ZrTiSn, slab model of the (001) surface, about 8 Å thick (on the ordered crystal's own axes), with Ga for the outermost Sn | DFT-HSE06 | theoretical band gap: 0.00 eV
(1 0 0) ScFeSi surface [P4/nmm], 9.7 Å film | DFT-PBEsol | density of states within about 0.2 eV of the Fermi level: 0.956 states/eV per atom | spin polarisation near the Fermi level: -23.46 % | largest spin moment on one atom: 1.065 μB
Ni$_3$CuAl$_2$ [Cmmm] | DFT-HSE06 | theoretical band gap: 0.00 eV
Mg$_3$Y$_2$Au$_2$ [Cmmm] | HISS+SOC | volume: 24.2 Å³/atom
KH$_3$Cu$_2$P$_2$O$_8$F$_2$ [C2/m], neutral V$_\text{O}$ center (site 1 of 3), 36-atom cell, from the pure elements | r2SCAN+D3(BJ) (remark: doubtful: the run may have ended in a false, metastable or unconverged electronic or spin state) | formation energy: 3.53 eV
CuAlBr$_4$ (copper(I) tetrabromoaluminate) [P$\bar{4}$2c] | DFT-r2SCAN | lattice constant a: 5.768 Å | lattice constant c: 10.55 Å [measured: a = 5.732, c = 10.605 Å (293 K, diffraction)]
(1 1 1) Cu$_3$Sn surface [Pm$\bar{3}$m], 4.4 Å film | DFT-r2SCAN | surface energy: 0.87 J/m2
HfZr2W3N6 [P3] | DFT-HSE06 (remark: doubtful: it includes the strain energy of another functional's geometry) | formation energy: -1.08 eV/atom
(0 0 1) Au$_2$CuSn$_4$ surface [C2/m], 11.7 Å film | DFT-PBEsol | surface energy: 0.62 J/m2
Sn$_8$Se$_5$S$_3$ [P1] | rev-vdW-DF2 | volume: 26.2 Å³/atom
A15 Ta$_3$Au [Pm$\bar{3}$n] | vdW-DF3-opt2 | density of states within about 0.4 eV of the Fermi level: 1.122 states/eV per atom
epsilon-indium monoselenide, Re$_\text{In}$ center (site 2 of 2), 1 in 16 | DD-r2SCANH (remark: doubtful: the moment doesn't fit the electron count, so bands are partly filled on this k-mesh) | theoretical widest gap near the Fermi level: 0.640 eV | theoretical gap between filled and empty levels: 0.000 eV | net spin moment of the cell: 1.5 μB | largest spin moment on one atom: 0.986 μB [measured: undoped InSe (P-6m2): band gap = 1.31 eV (4 K, near-band-edge photoluminescence peak)]